Computed values

NaS (P-6m2) | LDA | volume 21 Å³ per atom [experimental value: NaS (R-3m): volume = 26.23 Å³/atom (diffraction)]
Ga3GeCN3 (Pm), at a pressure of 4.5 GPa | r2SCAN+D3(BJ)-ATM | volume 11 Å³ per atom
LaAu4Sb (F-43m) | r²SCAN | volume 22 Å³ per atom
Mg2Hg3S4Se (R3m) | GGA-PBEsol (remark: without LO-TO splitting) | highest Γ-point phonon frequency 349 cm⁻¹